## SnGeBi4Se4Te4, neutral selenium-site vacancy (site 1 of 4) in a sheet, 28-atom cell
r2SCAN meta-GGA results
remark: doubtful
CBM depth below vacuum: 4.63 eV

## monoclinic Hf3Zr2C2N3 (Cm), neutral hafnium-site vacancy (site 1 of 3), 30-atom cell
r2SCAN meta-GGA results
density of states within about 0.4 eV of the Fermi energy: 0.194 states/eV per atom

## NaCl-type BaSe
DFT (PBE) results
average volume per atom: 37.1 Å³ per atom
observed: volume 35.94 Å³/atom (diffraction)

## NaCl-type SnSe, (001) face, 17.8 Å film
DFT (PBE) results
VBM depth below vacuum: 4.30 eV
observed: SnSe (orthorhombic (GeS-type, Pnma)): ionisation energy 4.92 eV ((100) face, XPS secondary cut-off)